DFT results

Formula  Symmetry  Case  Method  Work function Φ [eV]  lab value
Os2P2NCl  No. 7  (010) surface plane, 16.8 Å thick film  PBE  5.06  -
alpha-Sr2VO4  -  (001) surface plane, 18.8 Å thick film  PBEsol  1.84  -
Ca2N  R-3m  (11-20) surface, 5.3 Å film  r2SCAN  2.36  Ca2N (R-3m): work function = 3.5 eV (photoemission)
TiN  -  (001) surface plane, 10.6 Å thick film  LDA  3.23  TiN (Fm-3m): work function = 4.6 eV